DFT results

With DFT (r2SCAN), we obtain for B1 F6 Na3 (C2/m, No. 12) a ΔE_f of -2.98 eV atom⁻¹.

With rev-vdW-DF2, we obtain for Ag1 Te3 (Im-3m, No. 229) a magnetic moment per atom of 0.00 Bohr magnetons per atom.

Calculations on CdVO3 (Pnma) with DFT (r2SCAN) yield a bulk modulus of 94 GPa.

With DFT (r2SCAN), we obtain for Li2 Mg3 Sn1 Te2 (P3m1, No. 156) a mass per unit volume of 3.51 g/cm³, a formation energy with respect to competing phases of 31 meV per atom and a cohesive energy (E_coh) of 2.79 eV atom⁻¹.

Calculations on Eu1 O8 P2 Si1 (P-3, No. 147) with hybrid DFT (HSE06) yield a calculated direct band gap of 4.42 eV and a mass per unit volume of 4.41 g/cm³.

Calculations on Br4 Cu1 V1 (P2/c, No. 13) with r2SCAN+U+rVV10 yield a ΔE_f of -0.77 eV atom⁻¹.

Calculations on VReO6 (P1) with r2SCAN+rVV10 yield a formation energy with respect to competing phases of 15 meV per atom.

With DFT (r2SCAN), we obtain for Ga6 Hf4 Rh7 (Im-3m, No. 229) a calculated band gap of 0.00 eV.

Calculations on Al2 Au1 Ge1 Sr1 (I4mm, No. 107) with DFT (r2SCAN) yield a mass per unit volume of 6.53 g/cm³, a cohesive energy (E_coh) of 3.89 eV atom⁻¹ and an electronic DOS g(E_F) of 0.23 per eV per atom.

Calculations on Ni2P2O7 (C2/m) with DFT (r2SCAN) yield a V/N of 10.4 Å^3/atom. In the lab, Ni2P2O7 (P21/c) shows a volume of 10.68 Å³/atom (diffraction).

Calculations on As1 Rb1 Sr1 (P4/nmm, No. 129) with r2SCAN+rVV10 yield a magnetic moment per atom of 0.00 Bohr magnetons per atom.

Calculations on Co1 F6 Nb1 (P-1, No. 2) with r2SCAN+U yield a mass per unit volume of 3.99 g/cm³ and a formation energy with respect to competing phases of 39 meV per atom.